Calculated properties

r²SCAN run on orthorhombic CaAl4S7 [Pmn21, #31] finished: field gradient Vzz (Ca) = -0.43 ×10²¹ V/m², field gradient's asymmetry (Ca) = 0.63, quadrupole coupling size (Ca) = 0.420 MHz, highest NQR line (Ca) = 0.086 MHz
r²SCAN run on tetragonal LaIrSiP [P4/nmm, #129] finished: field gradient Vzz (P) = 4.06 ×10²¹ V/m², field gradient's asymmetry (P) = 0.00
r2SCAN+U run on monoclinic TlCuGaF6 [C2, #5] finished: field gradient Vzz (Tl) = -7.60 ×10²¹ V/m², field gradient's asymmetry (Tl) = 0.34, field gradient Vzz (Cu) = -26.7 ×10²¹ V/m², field gradient's asymmetry (Cu) = 0.08, quadrupole coupling size (Cu) = 142 MHz, highest NQR line (Cu) = 71.0 MHz
r²SCAN run on tetragonal FeRh4CuAl2 [P4/mmm, #123] finished: field gradient Vzz (Fe) = -0.40 ×10²¹ V/m², field gradient's asymmetry (Fe) = 0.00, field gradient Vzz (Rh) = -1.75 ×10²¹ V/m², field gradient's asymmetry (Rh) = 0.85, field gradient Vzz (Cu) = 0.18 ×10²¹ V/m², field gradient's asymmetry (Cu) = 0.00
r²SCAN run on NaCaY(SO4)3 [R3c] finished: field gradient Vzz (Na) = -0.51 ×10²¹ V/m², field gradient's asymmetry (Na) = 0.00, quadrupole coupling size (Na) = 1.28 MHz, highest NQR line (Na) = 0.640 MHz, field gradient Vzz (Ca) = 0.028 ×10²¹ V/m², field gradient's asymmetry (Ca) = 0.00
r2SCAN+rVV10 run on triclinic C26H26S2 [P-1, #2] finished: field gradient Vzz (S) = -18.5 ×10²¹ V/m², field gradient's asymmetry (S) = 0.99, quadrupole coupling size (S) = 31.1 MHz, highest NQR line (S) = 17.9 MHz
r²SCAN run on rhombohedral Ca2YPaO6 [R3, #146] finished: field gradient Vzz (Y) = 3.02 ×10²¹ V/m², field gradient's asymmetry (Y) = 0.00, field gradient Vzz (Pa) = 17.0 ×10²¹ V/m², field gradient's asymmetry (Pa) = 0.00
r²SCAN run on Hf2Rh2Al [Immm] finished: field gradient Vzz (Al) = 4.42 ×10²¹ V/m², field gradient's asymmetry (Al) = 0.74, quadrupole coupling size (Al) = 15.7 MHz, highest NQR line (Al) = 4.33 MHz
r²SCAN run on tetragonal Ir5CuGa4 [P4/mmm, #123] finished: field gradient Vzz (Cu) = 1.77 ×10²¹ V/m², field gradient's asymmetry (Cu) = 0.00, quadrupole coupling size (Cu) = 9.41 MHz, highest NQR line (Cu) = 4.70 MHz
r²SCAN run on orthorhombic ScHf3Co4 [Pmmm, #47] finished: field gradient Vzz (Sc) = -0.69 ×10²¹ V/m², field gradient's asymmetry (Sc) = 0.88, quadrupole coupling size (Sc) = 3.66 MHz, highest NQR line (Sc) = 0.719 MHz
r²SCAN run on MoFeRh2 [I4/mmm] finished: field gradient Vzz (Mo) = 1.29 ×10²¹ V/m², field gradient's asymmetry (Mo) = 0.00, quadrupole coupling size (Mo) = 0.687 MHz, highest NQR line (Mo) = 0.206 MHz, field gradient Vzz (Fe) = 1.73 ×10²¹ V/m², field gradient's asymmetry (Fe) = 0.00
r2SCAN+rVV10 run on ClF [P21/c] finished: field gradient Vzz (Cl) = 66.1 ×10²¹ V/m², field gradient's asymmetry (Cl) = 0.21, quadrupole coupling size (Cl) = 131 MHz, highest NQR line (Cl) = 65.8 MHz, field gradient Vzz (F) = 39.0 ×10²¹ V/m², field gradient's asymmetry (F) = 0.03
r²SCAN run on LaF3 [P63cm] finished: field gradient Vzz (La) = 4.25 ×10²¹ V/m², field gradient's asymmetry (La) = 0.91, quadrupole coupling size (La) = 21.2 MHz, highest NQR line (La) = 4.13 MHz; vs experiment: LaF3 (P-3c1): field gradient asymmetry = 0.82 (for La, by nuclear magnetic resonance, on a powder), quadrupole coupling = 15.9 MHz (for La, for ¹³⁹La, by nuclear magnetic resonance, on a powder)
r²SCAN run on tetragonal YbTcRhSi2 [I-4m2, #119] finished: field gradient Vzz (Si) = -2.86 ×10²¹ V/m², field gradient's asymmetry (Si) = 0.68
r²SCAN run on tetragonal Y4TiRh5 [P4/mmm, #123] finished: field gradient Vzz (Ti) = 0.90 ×10²¹ V/m², field gradient's asymmetry (Ti) = 0.00, quadrupole coupling size (Ti) = 5.37 MHz, highest NQR line (Ti) = 1.15 MHz
r²SCAN run on hexagonal URuGa [P-62m, #189] finished: field gradient Vzz (Ga) = -5.26 ×10²¹ V/m², field gradient's asymmetry (Ga) = 0.52, quadrupole coupling size (Ga) = 21.8 MHz, highest NQR line (Ga) = 11.4 MHz
r2SCAN+rVV10 run on triclinic C14H17IO3 [P-1, #2] finished: field gradient Vzz (I) = 108 ×10²¹ V/m², field gradient's asymmetry (I) = 0.13, quadrupole coupling size (I) = 1800 MHz, highest NQR line (I) = 538 MHz
r2SCAN+rVV10 run on antiperovskite La3InO finished: field gradient Vzz (La) = -10.4 ×10²¹ V/m², field gradient's asymmetry (La) = 0.00, quadrupole coupling size (La) = 51.6 MHz, highest NQR line (La) = 11.1 MHz, field gradient Vzz (In) = 0.00 ×10²¹ V/m², field gradient Vzz (O) = 0.00 ×10²¹ V/m²
r²SCAN run on tetragonal SrZrNbIr2 [I-4m2, #119] finished: field gradient Vzz (Sr) = 4.82 ×10²¹ V/m², field gradient's asymmetry (Sr) = 0.00, quadrupole coupling size (Sr) = 35.5 MHz, highest NQR line (Sr) = 5.92 MHz, field gradient Vzz (Zr) = 12.7 ×10²¹ V/m², field gradient's asymmetry (Zr) = 0.00
r²SCAN run on cubic ZnTa4S8 [F-43m, #216] finished: field gradient Vzz (Zn) = 0.00 ×10²¹ V/m², field gradient Vzz (Ta) = 4.44 ×10²¹ V/m², field gradient's asymmetry (Ta) = 0.00, quadrupole coupling size (Ta) = 340 MHz, highest NQR line (Ta) = 72.9 MHz
r2SCAN+U run on orthorhombic KGdFeO3 [Cmcm, #63] finished: field gradient Vzz (K) = 1.94 ×10²¹ V/m², field gradient's asymmetry (K) = 0.51, quadrupole coupling size (K) = 2.83 MHz, highest NQR line (K) = 1.48 MHz, field gradient Vzz (Gd) = 22.2 ×10²¹ V/m², field gradient's asymmetry (Gd) = 0.23
r2SCAN+rVV10 run on K5AgI6 [C2/m] finished: field gradient Vzz (Ag) = -0.86 ×10²¹ V/m², field gradient's asymmetry (Ag) = 0.09
r²SCAN run on tetragonal La2Ni3ZnP4 [P-4m2, #115] finished: field gradient Vzz (La) = -2.10 ×10²¹ V/m², field gradient's asymmetry (La) = 0.00, quadrupole coupling size (La) = 10.5 MHz, highest NQR line (La) = 2.25 MHz, field gradient Vzz (Zn) = -0.43 ×10²¹ V/m², field gradient's asymmetry (Zn) = 0.00
r²SCAN run on trigonal LaIn2Ge2 [P-3m1, #164] finished: field gradient Vzz (La) = 1.49 ×10²¹ V/m², field gradient's asymmetry (La) = 0.00, quadrupole coupling size (La) = 7.40 MHz, highest NQR line (La) = 1.59 MHz, field gradient Vzz (In) = -1.65 ×10²¹ V/m², field gradient's asymmetry (In) = 0.00
r²SCAN run on orthorhombic UGeH [Cmcm, #63] finished: field gradient Vzz (Ge) = -10.2 ×10²¹ V/m², field gradient's asymmetry (Ge) = 0.18, quadrupole coupling size (Ge) = 48.4 MHz, highest NQR line (Ge) = 8.05 MHz, field gradient Vzz (H) = -0.16 ×10²¹ V/m², field gradient's asymmetry (H) = 0.02
r²SCAN run on monoclinic La2(CN2)3 [C2/m, #12] finished: field gradient Vzz (La) = -4.34 ×10²¹ V/m², field gradient's asymmetry (La) = 0.96, quadrupole coupling size (La) = 21.6 MHz, highest NQR line (La) = 4.18 MHz
r²SCAN run on orthorhombic Zr2IrCu [Pmc21, #26] finished: field gradient Vzz (Cu) = 4.36 ×10²¹ V/m², field gradient's asymmetry (Cu) = 0.06, quadrupole coupling size (Cu) = 23.2 MHz, highest NQR line (Cu) = 11.6 MHz
r²SCAN run on monoclinic La2Fe2O5S2 [C2/m, #12] finished: field gradient Vzz (La) = 6.53 ×10²¹ V/m², field gradient's asymmetry (La) = 0.82, quadrupole coupling size (La) = 32.5 MHz, highest NQR line (La) = 6.47 MHz, field gradient Vzz (Fe) = -5.65 ×10²¹ V/m², field gradient's asymmetry (Fe) = 0.03
r²SCAN run on tetragonal Zr3Ni12Ga [P4/mmm, #123] finished: field gradient Vzz (Ga) = -0.45 ×10²¹ V/m², field gradient's asymmetry (Ga) = 0.00, quadrupole coupling size (Ga) = 1.84 MHz, highest NQR line (Ga) = 0.922 MHz
r²SCAN run on tetragonal ScPd9In2 [P4/mmm, #123] finished: field gradient Vzz (Sc) = -0.01 ×10²¹ V/m², field gradient Vzz (In) = 0.18 ×10²¹ V/m², field gradient's asymmetry (In) = 0.00, quadrupole coupling size (In) = 3.38 MHz, highest NQR line (In) = 0.563 MHz
r²SCAN run on monoclinic Y2Sc3Rh2 [C2/m, #12] finished: field gradient Vzz (Y) = 6.06 ×10²¹ V/m², field gradient's asymmetry (Y) = 0.22, field gradient Vzz (Rh) = -7.51 ×10²¹ V/m², field gradient's asymmetry (Rh) = 0.62
r2SCAN+rVV10 run on MnP2S6 [C2] finished: field gradient Vzz (Mn) = -0.73 ×10²¹ V/m², field gradient's asymmetry (Mn) = 0.42, quadrupole coupling size (Mn) = 5.82 MHz, highest NQR line (Mn) = 1.69 MHz, field gradient Vzz (P) = -0.92 ×10²¹ V/m², field gradient's asymmetry (P) = 0.21